DFT results

We ran r2SCAN on Zn substituting for Mn in CsMnF4 [P4/n] (1 in 4) and found that its cell spin magnetic moment is 11 μ_B and its highest spin magnetic moment among all atomic sites is 3.313 μ_B. When a (100) slab of YPd2Ga (about 7 Å thick, with In for the outermost Ga) is calculated with HSE06, the calculated energy band gap is 0.00 eV. We ran HSE06 on Y3RhAl3Sn2 [No. 189] (remark: doubtful: it includes the strain energy of another functional's geometry) and found that its E_form is -0.91 eV per atom. We ran HSE06 on Ge6SiC (11-20) [No. 160] (3.8 Å film) and found that its calculated minimum direct energy gap is 1.164 eV. We ran r2SCAN on a Ti atom occupying an As lattice site (6-fold site) in arsenic(III) selenide [No. 12] (4.17% Ti) (remark: doubtful: a missing or small moment may come from starting with too little spin, or none) and found that its calculated gap between the highest occupied and lowest unoccupied levels is 0.000 eV. When the neutral Se vacancy (next to 2 Ti and 1 V) in a sheet of TiV2Se6 (27-atom cell) is calculated with PBEsol, the electronic DOS in a window of about ±0.4 eV centered on the Fermi energy is 0.614 states/eV per atom, the near-EF spin polarization is 3.66 %, the cell spin magnetic moment is 4.136 μ_B and the highest spin magnetic moment among all atomic sites is 0.722 μ_B. We ran HSE06 on the (010) face of scrutinyite (lead(IV) oxide) (8.9 Å film) and found that its calculated energy band gap is 1.36 eV. As measured, bulk PbO2 (β, P42/mnm) has an optical gap of 1.7 eV. When an Al atom occupying an In lattice site (site 1 of 2) in a sheet of diindium tritelluride (1 in 14) is calculated with PBEsol, the lattice parameter along the a axis is 4.331 Å, the unit-cell edge length b is 4.334 Å, the vertical distance between the top and bottom atoms is 7.489 Å, the ⟨dNN⟩ (dopant site, 4-fold coordination) is 2.646 Å and the ΔA_atom/A_atom is 2.333 %. We ran r2SCAN on GaAlSSe2 [No. 9] and found that its hole conductivity effective mass (directional harmonic mean) is 0.625 mₑ, its Hill-averaged shear modulus GH is 23.70 GPa, its aggregate Young's modulus Y (VRH) is 58.05 GPa, its Poisson's ratio (Voigt–Reuss–Hill average) is 0.225, its vL (polycrystal) is 4.119 km/s and its shear sound speed (polycrystalline) is 2.454 km/s. When HfV3Bi2 [No. 63] is calculated with PET-OMat-S (machine-learned potential) (remark: doubtful: the cell and its end members may not have kept one structure), the alloy formation enthalpy from the I4/mmm parent compounds V2Bi and Hf2Bi is -6.167 meV atom⁻¹. When A15 V3Pd is calculated with rev-vdW-DF2, the V/N is 13.7 Å³ per atom. Experimentally, it has a volume of 14.07 Å³/atom (diffraction). We ran HSE06 on Ag2Sn [No. 189] and found that its electronic DOS in a window of about ±0.4 eV centered on the Fermi energy is 0.264 states/eV per atom.